formula  symmetry  system  expt.  method  remark  result
ordered Zr0.5Ti0.5O2  I41/a  (001) surface plane, d_slab = 10.4 Å  -  PBEsol  -  electron affinity (EA) 4.34 eV
zinc blende indium nitride  -  -  InN (wurtzite, P63mc): Debye temperature = 660 K (calorimetric, calorimetry)  PBEsol  doubtful  polycrystalline longitudinal sound velocity 5.395 km s⁻¹; transverse wave speed c_T in a polycrystalline solid 2.665 km s⁻¹; Debye temperature from elastic wave velocities 357.3 K
α-dicobalt silicide  -  -  volume = 10.89 Å³/atom (diffraction)  PET-OMat-S (machine-learned potential)  -  cell volume per atom 10.7 Å³ per atom
NbWSSe3  Pm  -  -  PBE+D3(BJ)  doubtful  near-Fermi-level density of states (DOS, window half-width ≈ 0.4 eV) 0.458 states/eV per atom
Hf3SiO8  Immm  -  -  SevenNet-l3i5 (machine-learned potential)  -  excess enthalpy over a mechanical mixture of P42/mnm SiO2 and P42/mnm HfO2 94.59 meV/atom
ordered Cd0.75Zn0.25Te0.5Se0.5  Cmm2  point defect Te_Zn×, 32-atom host supercell, chemical potentials taken from the elemental phases  -  MACE-MPA-0+D3(BJ) (machine-learned potential)  -  formation energy E_f 2.04 eV
diplatinum silicide (Pt2Si)  P-62m  (10-10) surface plane, d_slab = 11.2 Å  -  PET-OMat-S (machine-learned potential)  doubtful: the cells may differ in a second way, such as a distortion that only some of them made, so their differences needn't come from the stated change  surface formation energy 1.37 J m-2
platinum dialuminide (PtAl2)  I4/mcm  -  -  r2SCAN  -  near-Fermi-level density of states (DOS, window half-width ≈ 0.2 eV) 0.349 states/eV per atom